Computed values

trigonal AlSnO3(11-20) (space group No. 162), 5.0 Å thin film; PBEsol; ionization energy: 6.9 eV
monoclinic Li2BrI(010) (space group No. 8), 6.5 Å thin film; LDA; ionization energy: 6.5 eV
TaMoSe3Te (space group Cm), sheet, 1 layer; HSE06+D3(BJ); ionization energy: 5.6 eV
trigonal CdHgS2(11-20) (space group No. 156), 6.2 Å thin film; HSE12s; ionization energy: 6.5 eV
monoclinic Ga3AlN2As2(010) (space group No. 8), 7.1 Å thin film; r2SCAN; ionization energy: 5.1 eV
monoclinic CsTlF2(001) (space group No. 12), 16.2 Å thin film; vdW-DF3-opt1; ionization energy: 5.7 eV
orthorhombic PbClBr(110) (space group No. 62), 3.9 Å thin film; HSEsol; ionization energy: 7.6 eV
MgPb2Sn2S5 (space group R3m), (11-20) surface, 6.0 Å film; r2SCAN; ionization energy: 4.5 eV
SrZn2P2 (space group P-3m1), (11-20) surface, 8.1 Å film; r2SCAN; ionization energy: 4.0 eV [measured: SrZn2P2 (P-3m1): ionisation energy 5 eV (powder, photoelectron yield spectroscopy)]
Hf3Ti2Se10, 2D form; r2SCAN; ionization energy: 5.7 eV
hexagonal LiBaP(11-20) (space group No. 194), 9.0 Å thin film; r2SCAN; ionization energy: 2.9 eV
orthorhombic MgZn3O4(010) (space group No. 63), 7.8 Å thin film; PBEsol; ionization energy: 4.9 eV
Be2Zn3SSe4 (space group I-4m2), (100) surface, 5.7 Å film; r²SCAN+rVV10; ionization energy: 5.8 eV
orthorhombic CaAg2GeF8(010) (space group No. 65), 3.8 Å thin film; PBEsol; ionization energy: 6.3 eV
orthorhombic NiTi2O5(001) (space group No. 63), 14.8 Å thin film; PBEsol; ionization energy: 4.4 eV
Hg2Zn3Se3Te2 (space group Cm), (010) surface, 6.3 Å film; HSE06; ionization energy: 5.8 eV
rhombohedral BaSrCl4(11-20) (space group No. 166), 7.5 Å thin film; HSE06; ionization energy: 6.9 eV
rhombohedral GaAl4P2As3(11-20) (space group No. 160), 4.0 Å thin film; LDA; ionization energy: 5.9 eV
rhombohedral ScGeBiTe4 (space group No. 160), 2D form, 1 monolayer; LDA (remark: doubtful); ionization energy: 5.8 eV
trigonal SrMg2F6(11-20) (space group No. 162), 10.5 Å thin film; r2SCAN; ionization energy: 8.8 eV
Al2Se3 (space group Imm2), (110) surface, 18.1 Å film; r2SCAN; ionization energy: 6.3 eV
rhombohedral Ga2AlBAs4(11-20) (space group No. 160), 5.8 Å thin film; r²SCAN+D4; ionization energy: 4.9 eV
rhombohedral LiAuH2(10-10) (space group No. 166), 9.1 Å thin film; HSE06; ionization energy: 4.6 eV
cubic cadmium oxide(001) (space group No. 225), 21.2 Å thin film; r2SCAN; ionization energy: 5.0 eV
RhTeBr, sheet; HSE06; ionization energy: 6.4 eV
HCdOF, (010) film, about 11 Å thick (on the ordered crystal's own axes), with Br for the outermost F; N12-SX; ionization energy: 7.0 eV
trigonal HgZn3Se4(11-20) (space group No. 156), 4.1 Å thin film; r2SCAN; ionization energy: 6.1 eV
CdSnSb2, film, in (110) orientation,, approximately 14 Å thick, with Bi on the outermost Sb sites; vdW-DF3-opt2; ionization energy: 4.6 eV
monoclinic Ga3Al2As4Sb(010) (space group No. 8), 4.1 Å thin film; HSE12s; ionization energy: 5.8 eV
monoclinic HfZr3S8 (space group No. 10), 2D form, 1 monolayer; HSE03; ionization energy: 7.0 eV
γ-InSe (space group R3m), sheet, 1 layer; r²SCAN+D3(BJ); ionization energy: 6.2 eV
monoclinic LiBeN(001) (space group No. 14), 4.7 Å thin film; r²SCAN+D3(BJ)-ATM; ionization energy: 5.1 eV